DFT results

- tetragonal TaRb3O8 (space group I-42m): PBEsol a-axis lattice constant 7.063 Å, lattice parameter c 7.962 Å, theoretical density 4.727 g/cm³, ⟨dNN⟩ 1.868 Å; vs experimental value: a = 7.062 Å (single crystal, 293 K, single-crystal X-ray diffraction)
- tetragonal potassium tetrabromopalladate(II) (space group P4/mmm): PBEsol a-axis lattice constant 7.343 Å, lattice parameter c 4.300 Å, theoretical density 3.611 g/cm³, ⟨dNN⟩ 2.702 Å; vs experimental value: a = 7.403, c = 4.293 Å, density = 3.559 g/cm³
- rhombohedral ZrSiC2 (space group R3m): r2SCAN a-axis lattice constant 3.309 Å, lattice parameter c 16.90 Å, theoretical density 4.456 g/cm³, ⟨dNN⟩ 1.973 Å
- graphite (carbon) (space group P63/mmc): rev-vdW-DF2 a-axis lattice constant 2.468 Å, lattice parameter c 6.595 Å, theoretical density 2.293 g/cm³, ⟨dNN⟩ 1.425 Å, minimum C–neighbor distance d_min 1.425 Å; vs experimental value: a = 2.46, c = 6.71 Å (graphite, pyrolytic graphite), density = 2.26 g/cm³ (hex)